Calculations on BaLa$_2$ZnO$_5$ (No. 140) with GGA-PBE yield a formation energy of -2.8 eV/atom.

With vdW-DF2, we obtain for SmBiW$_2$O$_9$ (No. 62) a formation energy of -2.6 eV/atom.

With MS2, we obtain for C15 YIr$_2$ (No. 227) a formation energy of -0.8 eV/atom. Experiment gives it a formation enthalpy of -178.2 kJ/mol (powder, direct synthesis calorimetry at 1473 K).

With r2SCAN+D4, we obtain for cubic FeS$_2$ a formation energy of -0.6 eV/atom. Experiment gives it a formation enthalpy of -178.2 kJ/mol.

Calculations on TmAu$_2$ (No. 139) with SCAN yield a formation energy of -1.1 eV/atom.

Calculations on tetragonal GdC$_2$ with RPBE yield a formation energy of -0.2 eV/atom. Experiment gives GdC2 (I4/mmm) a formation enthalpy of -25 kcal/mol (298 K).

With rev-vdW-DF2, we obtain for Cs$_2$MgGe$_3$Se$_8$ (No. 19) a formation energy of -0.7 eV/atom.

Calculations on pyrite-type RuS$_2$ (No. 205) with BLYP yield a formation energy of -0.5 eV/atom. Experimentally, it has a formation enthalpy of -206 kJ/mol.

Calculations on V5Ge3 (I4/mcm) with BEEF-vdW, with its ensemble's spread yield a formation energy of -0.3 eV/atom. In the lab, it shows a formation enthalpy of -331.8 kJ/mol (tetragonal, 298 K).

With RPBE, we obtain for α-Mg$_2$SiO$_4$ a formation energy of -2.6 eV/atom. In experiments on Mg2SiO4 (Pnma), the formation enthalpy is -2172 kJ/mol (forsterite, 298 K, high-temperature solution calorimetry).

With r2SCAN+D3, we obtain for Cd$_{12}$Ge$_{17}$B$_8$O$_{58}$ (No. 81) a formation energy of -1.9 eV/atom.

With BEEF-vdW, we obtain for SrMn$_2$As$_2$ (No. 164) a formation energy of -0.7 eV/atom.